We ran HSE06 on Cs$_{3}$Si$_{2}$O$_{8}$H$_{5}$ (Cm) and found that its computed lowest direct bandgap is 5.75 eV.
We ran HSEsol on Sb2Se2S (Pnma) and found that its computed lowest direct bandgap is 1.66 eV, its computed E$_{g}$^SOC is 1.46 eV, its mass density is 5.39 g/cm³ and its decomposition energy ΔE$_{d}$ (compound minus competing phases) is -3 meV per atom. Experiment gives Sb2Se2S (alloy, Pnma) a band gap of 1.25 eV (nanostructure, optical absorption).
We ran r2SCANh on AgB3S5 (P1) and found that its computed lowest direct bandgap is 2.78 eV, its mass density is 2.91 g/cm³ and its decomposition energy ΔE$_{d}$ (compound minus competing phases) is 122 meV per atom.
We ran HSE06 on hexagonal K$_{3}$As and found that its computed lowest direct bandgap is 0.71 eV, its mass density is 2.12 g/cm³ and its decomposition energy ΔE$_{d}$ (compound minus competing phases) is -74 meV per atom. Measurements on K3As (P63/mmc) find a density of 2.14 g/cm³ (hexagonal, calculated from crystal structure).
We ran HSE06 on PaIrSn (F-43m) and found that its computed lowest direct bandgap is 1.08 eV.
We ran HSE06 on PtLiKSe$_{3}$ (C2/m) and found that its computed lowest direct bandgap is 1.44 eV.
We ran HSE06 on Si$_{2}$ON$_{2}$ (R3) and found that its computed lowest direct bandgap is 6.48 eV.
We ran r2SCAN+U on MnMg$_{4}$O$_{5}$ (I4/m) and found that its computed lowest direct bandgap is 3.46 eV.
When Ga$_{5}$CuTe$_{8}$ (P$\bar{4}$2m) is calculated with HSE06, the computed lowest direct bandgap is 1.00 eV.
We ran HSE06 on LiSiB (Pnma) and found that its computed lowest direct bandgap is 0.26 eV, its mass density is 2.38 g/cm³ and its decomposition energy ΔE$_{d}$ (compound minus competing phases) is 132 meV per atom.
When MoKSe$_{2}$ (Cmmm) is calculated with r2SCAN, the computed lowest direct bandgap is 0.50 eV.
When K2PdS2 (Immm) is calculated with HSE06+D3, the computed lowest direct bandgap is 2.91 eV and the mass density is 3.65 g/cm³.